HSE06 run on Cu3TaTe2Se2 [Cmm2] finished: computed band gap Eg = 1.83 eV
r2SCAN+rVV10 run on ThCr2Si2-type BaCo2As2 [I4/mmm, tetragonal] finished: computed band gap Eg = 0.00 eV; vs experiment: band gap 0 eV (a metal, no gap)
an optimally tuned hybrid with spin-orbit coupling run on SrO2 [I4/mmm, tetragonal] finished: computed band gap Eg = 6.44 eV
DD-RSH-CAM with spin-orbit coupling run on MgZnSeS [P3m1] finished: computed band gap Eg = 3.76 eV
G0W0 with spin-orbit coupling run on gamma-GaSe [R3m] finished: computed band gap Eg = 2.18 eV; vs experiment: band gap 2.1 eV (Photoluminescence)
HSE06 run on BaAg2SnS4 [I-42m] finished: computed band gap Eg = 1.20 eV; vs experiment: BaAg2SnS4 (orthorhombic, I222): band gap 1.77 eV (single crystal)
HSE06 run on Bi16MnTi15O56 [P-1] finished: computed band gap Eg = 2.97 eV
HSE06 run on inverse spinel Zn2SnO4 [Imma, orthorhombic] finished: computed band gap Eg = 2.81 eV
r2SCAN+rVV10 run on ScGa3N4 [Cm, monoclinic] finished: computed band gap Eg = 2.58 eV
HSE06 run on stannite Ag2CdSnS4 finished: computed band gap Eg = 1.30 eV
an optimally tuned hybrid with spin-orbit coupling run on Ba2Ag2Te3 [C2/m, monoclinic] finished: computed band gap Eg = 2.21 eV
HSE06 run on Y17Zr6WO36 [P1, triclinic] finished: computed band gap Eg = 1.40 eV
r2SCAN+rVV10 run on RbSn3 [P63/mmc] finished: computed band gap Eg = 0.00 eV
r²SCAN run on Sc2Fe [I4/mmm, tetragonal], spin polarization neglected finished: computed band gap Eg = 0.00 eV
r²SCAN run on AgNb2Se4 [P3m1, trigonal] finished: computed band gap Eg = 0.00 eV
r²SCAN run on La3CuSnS7 [P6_3, hexagonal] finished: computed band gap Eg = 2.10 eV